First-principles data

In the lab, unstrained MgSiO3 (enstatite, Pbca) shows a band gap of 8.8 eV (300 K, normal-incidence specular reflectance). According to BEEF-vdW, orthorhombic magnesium metasilicate (Ibam, No. 72) (shear strain of +1.12% between the [001] and [010] directions) has a calculated lowest direct bandgap of 5.001 eV.

According to HSE06, monoclinic In3BN2As2 (Cm, No. 8) (lattice fixed to that of Ga3BN2As2) has a calculated band-gap energy of 0.00 eV.

According to PBEsol+U, monoclinic Ba2HfZrP4 (P2/m, No. 10) has a mean density of states in a window of roughly ±0.2 eV centred on E_F of 0.187 states/eV per atom.

According to PET-OMat-S (machine-learned potential), InAl3Sb3As (R3m) has a compression modulus of 48 GPa.

According to TPSS, tetragonal AgSn2 (I4/mcm, No. 140) has a mean density of states in a window of roughly ±0.4 eV centred on E_F of 0.409 states/eV per atom.

According to PBEsol, Ti2CuPb (P4/mmm) has a compression modulus of 122 GPa.

At the AM05 level, SrZrPd2 (P4/mmm) shows a heat of formation of -0.55 eV per atom.

At the PBEsol level, tetragonal yttrium disilicide (I4/mmm, No. 139) shows a mean density of states in a window of roughly ±0.2 eV centred on E_F of 0.387 states/eV per atom and a mean Fermi velocity ⟨v_F⟩ of 7.367 10⁵ m/s.

According to rev-vdW-DF2, GaSb2BP4 (Pm) has a calculated band-gap energy of 0.82 eV.

In the lab, unstrained Se (P3121) shows an electron mobility of 2 cm²/(V s) (293 K). At the PBEsol on HSE06 bands with spin–orbit coupling level, trigonal elemental selenium (P3121, No. 152) (shear strain of +2.25% between the [0001] and [1-100] directions) shows a μ_n (directional avg., T = 300 K) of 298.8 cm² V⁻¹ s⁻¹.

According to r²SCAN, triclinic Gd5ScTeO12 (P1, No. 1) has a heat of formation of -3.28 eV per atom.

At the HSE06+D3(BJ) level, trigonal Sn2GeS3Se3 (P3m1, No. 156) shows a calculated lowest direct bandgap of 1.383 eV, an orientationally averaged effective hole mass (harmonic average) of 0.526 m_e, a polycrystalline shear modulus in the Voigt-Reuss-Hill approximation of 25.63 GPa, an E_Hill of 64.10 GPa, a second-order elastic constant C11 of 134.4 GPa and a second-order elastic constant C12 of 42.31 GPa.

According to HSE06, tetragonal MgBeGe2P4 (I-4, No. 82) (ε_biax = -2% in the (110) plane) has a calculated lowest direct bandgap of 1.674 eV, an E_strained − E_unstrained of 8.543 meV atom⁻¹ and an average in-plane stress (tensile positive) of -3.520 GPa.

According to PBEsol, rhombohedral CaMnSi2O6 (R-3, No. 148) (-1% strain applied along the [11-20] axis) has a frequency of the lowest Γ-point optical mode (negative values denote imaginary frequencies) of 107.3 cm⁻¹.

According to PBEsol, orthorhombic Hf3TaPt8 (Immm, No. 71) has a calculated band-gap energy of 0.00 eV.

At the HISS level, L12 Ni3Ge (Pm-3m) shows a calculated band-gap energy of 0.00 eV.

According to rVV10, orthorhombic InSbS3 (Cmc21, No. 36) has an a-axis lattice constant of 3.851 Å, a b of 19.00 Å, a unit-cell edge length c of 6.767 Å, a crystal density of 4.464 g/cm3 and an average nearest-neighbor distance of 2.640 Å.

According to TPSS, orthorhombic Cs4Br2IClF4 (Amm2, No. 38) (remark: doubtful: it includes the strain energy of another functional's geometry) has a heat of formation of -1.84 eV per atom.

According to MACE-MPA-0 (machine-learned potential), TiCu2Ni2 (I4/mmm) (on the lattice of TiCu2Al2) (remark: without LO-TO splitting) has a maximum zone-center phonon frequency (no LO-TO splitting) of 180 cm⁻¹.

At the OFR2 level, orthorhombic Y2PdNiAl4 (Amm2, No. 38) (lattice fixed to that of Y2PdAuAl4) shows a mean density of states in a window of roughly ±0.2 eV centred on E_F of 0.498 states/eV per atom.

At the WC level, triclinic La2YMoO6 (P1, No. 1) (remark: not the ground state) shows a net magnetic moment μ of 0.30 μ_B/atom.

At the HSE06 level, orthorhombic LaRu2P2 (Fmmm, No. 69) shows a mean density of states in a window of roughly ±0.4 eV centred on E_F of 0.370 states/eV per atom and a Γ-point frequency of the computational cell's topmost phonon branch of 408.0 cm⁻¹.

According to PBEsol, orthorhombic Nb2PtAl3 (Cmmm, No. 65) (ε_biax = +2% in the (001) plane) has a volume of 16.0 Å³/atom.

According to PBEsol, SrPdMnGe2 (F222) has an a-axis lattice constant of 6.014 Å, a b of 6.020 Å, a unit-cell edge length c of 10.51 Å, a crystal density of 6.881 g/cm3, an average nearest-neighbor distance of 2.650 Å and a mean nearest-neighbour (NN) distance of germanium for a coordination number of 5 of 2.525 Å.

At the OFR2 level, tetragonal V2Nb2CN3 (P4mm, No. 99) (remark: doubtful: it includes the strain energy of another functional's geometry) shows a heat of formation of -1.03 eV per atom.

According to PET-OMat-S (machine-learned potential), hexagonal Ba2LiAuAs2 (P-6m2, No. 187) (ε_biax = -1% in the (10-10) plane) has a volume of 27.6 Å³/atom.

According to r²SCAN, trigonal NaRhTe2 (P-3m1, No. 164) has an orientation-averaged phonon thermal conductivity at 300 K of 4.761 W/(m K), a lattice thermal conductivity perpendicular to the c axis at 300 K of 6.405 W/(m K), a phonon thermal conductivity along the c-axis at 300 K of 1.474 W/(m K) and a mean κ_lat of the monoisotopic crystal at T = 300 K of 4.836 W/(m K).

According to HSE06+D3(BJ), monoclinic K2ThI2Br4 (C2/m, No. 12) has a conduction-band effective mass of 1.29 m_e.

According to r²SCAN, TaW3Mo4 (Pmmm) has a crystal density of 14.50 g/cm3, an average nearest-neighbor distance of 2.733 Å, an a-axis lattice constant of 3.181 Å, a b of 4.482 Å, a unit-cell edge length c of 8.969 Å and an avg. NN distance at the W site (8 neighbors) of 2.743 Å.

At the PBEsol level, Sc2TiN (Immm) shows a heat of formation of -1.02 eV per atom.

According to vdW-DF3-opt2, monoclinic Cs4H4TeS3 (Cm, No. 8) (remark: doubtful: it includes the strain energy of another functional's geometry) has a heat of formation of -0.71 eV per atom.

As measured, Mn2FeGa (tetragonal Heusler (D0_22-type), I4/mmm) has a saturation moment per atom of 0.1775 μB (5 K, magnetometry). According to r²SCAN, tetragonal Mn2FeGa (P4/mmm, No. 123) (remark: doubtful: it relaxed to a cell whose proportions differ from the given one's by over 8%) has a net magnetic moment μ of 2.31 μ_B/atom.